Computed values

1. MoSeTe [P21/m, no. 11]: PBE+D3(BJ) lattice constant a 6.290 Å, lattice constant b 3.284 Å, lattice constant c 13.15 Å, density 7.497 g/cm³, mean distance to the nearest neighbour 2.603 Å, β of the conventional cell 99.32 °
2. LaCuO2, (11-20) thin film, thickness t ≈ 8 Å: PBE lattice constant a 6.115 Å, lattice constant b 6.686 Å, mean distance to the nearest neighbour 1.935 Å, height between the outermost atoms 5.503 Å
3. FeNi2 [P2/m]: PBEsol lattice constant a 4.290 Å, lattice constant b 2.468 Å, lattice constant c 6.047 Å, density 8.986 g/cm³, mean distance to the nearest neighbour 2.443 Å, β of the conventional cell 90.52 ° [experiment: FeNi2 (awaruite, Pm-3m): density = 8.1 g/cm³ (natural mineral, specific gravity, minor Co, S and SiO2)]
4. BaMg2 [P63/mmc]: r²SCAN lattice constant a 6.665 Å, lattice constant c 10.54 Å, density 3.045 g/cm³, mean distance to the nearest neighbour 3.399 Å, shortest distance between two atoms 3.197 Å [experiment: a = 6.649, c = 10.676 Å (MgZn2 type (C14))]
5. ordered Hf0.25Ti0.75O2 [P-4m2, no. 115]: PBEsol lattice constant a 3.827 Å, lattice constant c 9.793 Å
6. β-GaSe [P63/mmc, no. 194], C incorporated on the Ga sublattice, substitution level 1/16: r2SCAN+D3(BJ) lattice constant a 3.737 Å, lattice constant c 15.97 Å, mean distance from the doped site to its 4 nearest neighbours 2.117 Å, change in volume per atom -2.271 %
7. graphite (C) [P63/mmc, no. 194], N at a substitutional site (site 1 of 2), 2.08% N-doped: rev-vdW-DF2 lattice constant a 2.463 Å, lattice constant c 6.570 Å, mean distance from the doped site to its 3 nearest neighbours 1.409 Å, change in volume per atom -1.275 %
8. zinc-blende SnC, Ga incorporated on the Sn sublattice, substitution level 1/16: r²SCAN lattice constant a 5.027 Å, change in volume per atom -1.416 %
9. WMoS3Se [P3m1, no. 156], I incorporated on the Se sublattice, substitution level 1/4: PBE+D3(BJ) lattice constant a 3.188 Å, lattice constant c 12.44 Å, mean distance from the doped site to its 3 nearest neighbours 2.773 Å, change in volume per atom 1.781 %
10. orthorhombic PtSi [Pnma, no. 62], Al incorporated on the Si sublattice, 12.5% Al-doped: r²SCAN lattice constant a 5.595 Å, lattice constant b 3.609 Å, lattice constant c 5.989 Å, mean distance from the doped site to its 8 nearest neighbours 2.640 Å, change in volume per atom 0.117 %
11. ordered Hf0.5Ti0.5Si2 [F222, no. 22], Nb incorporated on the Ti sublattice, substitution level 1/6: PBE lattice constant a 4.938 Å, lattice constant b 8.465 Å, lattice constant c 8.769 Å, mean distance from the doped site to its 10 nearest neighbours 2.768 Å, change in volume per atom 0.145 %
12. ZnCd2Hg3S3Te3 [Cm, no. 8]: r²SCAN lattice constant a 7.569 Å, lattice constant b 13.13 Å, lattice constant c 7.511 Å
13. CdZn2S3 [I-4m2, no. 119], Au incorporated on the Cd sublattice, substitution level 1/5: PBE lattice constant a 3.916 Å, lattice constant c 17.08 Å, mean distance from the doped site to its 4 nearest neighbours 2.489 Å, change in volume per atom -0.883 %
14. WSeTe [R3m, no. 160]: PBE+D3(BJ) lattice constant a 3.395 Å, lattice constant c 19.90 Å, density 9.793 g/cm³, mean distance to the nearest neighbour 2.603 Å, mean spacing of the layers 6.633 Å
15. CaPd2Ge2 [I4/mmm, no. 139]: r²SCAN lattice constant a 4.307 Å, lattice constant c 10.13 Å, density 7.040 g/cm³, mean distance to the nearest neighbour 2.661 Å, shortest distance between two atoms 2.503 Å [experiment: a = 4.322, c = 9.967 Å (ThCr2Si2-type tetragonal, 300 K, powder XRD)]
16. MoC [P63/mmc]: PBEsol lattice constant a 2.887 Å, lattice constant c 5.675 Å
17. NbMoS2Se2 [P-6m2, no. 187], Sb incorporated on the Se sublattice, substitution level 1/8: PBE+D3(BJ) lattice constant a 3.231 Å, lattice constant c 12.75 Å, mean distance from the doped site to its 3 nearest neighbours 2.943 Å, change in volume per atom 0.284 %
18. MnBiSbTe4, sheet: PBEsol lattice constant a 4.216 Å, height between the outermost atoms 10.64 Å
19. Ti4Nb3Al9 [P4/mmm, no. 123]: PBEsol lattice constant a 5.597 Å, lattice constant c 8.146 Å [experiment: a = 5.607, c = 8.27 Å (X-ray diffraction)]
20. zinc-blende ZnSe [F-43m, no. 216], Al incorporated on the Zn sublattice, substitution level 1/16: PBE lattice constant a 5.773 Å, mean distance from the doped site to its 4 nearest neighbours 2.456 Å, change in volume per atom 1.776 %
21. Li7Sn2 [Cmmm, no. 65], Cd incorporated on the Sn sublattice (next to 14 Li), substitution level 1/8: PBEsol lattice constant a 9.782 Å, lattice constant b 13.73 Å, lattice constant c 4.642 Å, mean distance from the doped site to its 14 nearest neighbours 3.054 Å, change in volume per atom 0.424 %
22. NbReSi [P31m, no. 157], Ge incorporated on the Si sublattice (6-fold site), substitution level 1/9: r²SCAN lattice constant a 6.746 Å, lattice constant c 3.436 Å, mean distance from the doped site to its 6 nearest neighbours 2.571 Å, change in volume per atom 1.388 %
23. PtPdSe4 [P2/m, no. 10], P incorporated on the Se sublattice (next to 1 Pd and 2 Pt), substitution level 1/16: PBE+D3(BJ) lattice constant a 4.711 Å, lattice constant b 3.752 Å, lattice constant c 6.545 Å, mean distance from the doped site to its 3 nearest neighbours 2.461 Å, change in volume per atom -1.456 %
24. Zr2GeSiO8 [I-4, no. 82], Ta incorporated on the Zr sublattice (site 1 of 2), substitution level 1/8: PBE lattice constant a 4.846 Å, lattice constant c 10.59 Å, mean distance from the doped site to its 8 nearest neighbours 2.185 Å, change in volume per atom -0.486 %